Calculated properties

## Co3BeSi2 in P-3m1
PBE results
site magnetic moment (max.): 0.49 μ_B
magnetisation μ_0M: 0.26 T
absolute spin polarisation at the Fermi level: 67 %
energy change from FM to the most stable non-FM ordering: 22 meV per magnetic atom

## CuAlTe2 in I-42d
HSE06 results
calculated min. direct gap: 2.26 eV
measured: band gap = 2.18 eV (single crystal, 80 K, absorption edge from transmission and reflection)

## ZrCoSn in Pnma
r2SCAN results
magnetisation μ_0M: 0.00 T
absolute spin polarisation at the Fermi level: 0.0 %
energy change from FM to the most stable non-FM ordering: -32 meV per magnetic atom

## rucklidgeite (PbBi2Te4) in R-3m
vdW-DF3-opt2 results
magnetic moment: 0.00 μB/atom

## surface of H3CO–Si(O)(O)–Si–CH3 dimers at a strain of +1%
r2SCAN ΔSCF with a full core hole results
O 1s XPS peak shift: 0.33 eV
left-atom Si 2p core level shift: 2.54 eV

## L21 ScAu2In
r2SCAN+rVV10 results
magnetic moment: 0.00 μB/atom

## BaNiSn2 (110) surface in Cmcm, non-spin-polarized
r2SCAN results
work function: 2.68 eV

## LaAl6 in P4_2/mnm, hydrogen interstitial (H_i)
r2SCAN results
binding energy of a single interstitial H atom: -0.31 eV
partial atomic volume of a single added H atom: 2.1 Å^3
total magnetic moment of the cell with one extra H atom relative to the pristine cell: 0.00 μ_B

## K3Mg2F7 in I4/mmm
r2SCAN results
calculated E_g: 7.68 eV

## Ba2Ru3ZnP4 in P4_2/mcm
r2SCAN+rVV10 results
magnetic moment: 0.00 μB/atom

## SrPd2P2 in P4/nmm
r2SCAN results
calculated E_g: 0.00 eV
measured: SrPd2P2 (I4/mmm): band gap = 0 eV (a metal, no gap)

## Sr3O(CO4) in Pnma
r2SCAN results
D_calc: 4.93 g/cc
E_hull (compound itself excluded from the hull): 57 meV/atom
cohesive energy of the solid: 5.66 eV/atom

## ScAlO3 in R-3
r2SCAN results
D_calc: 3.97 g/cc
E_hull (compound itself excluded from the hull): 69 meV/atom
cohesive energy of the solid: 6.74 eV/atom
measured: ScAlO3 (perovskite, Pnma): density = 4.28 g/cm³

## H in Cu–1000 ppm Ti at 275 °C
PBE with harmonic transition-state theory and trapping results
log10 permeability (mol/m/s/Pa^0.5): -14.27

## MgMnSi (001) surface in P4/nmm
RPBE results
energy of hydrogen adsorption with the revised Perdew–Burke–Ernzerhof (RPBE) functional: 0.01 eV
RPBE adsorption energy of CH3: 0.85 eV
relative adsorption energy E_ad(H) − E_ad(CH3) at the RPBE level: -0.84 eV

## MgW2S7 in C2
r2SCAN results
ε_∞ (r2SCAN): 4.85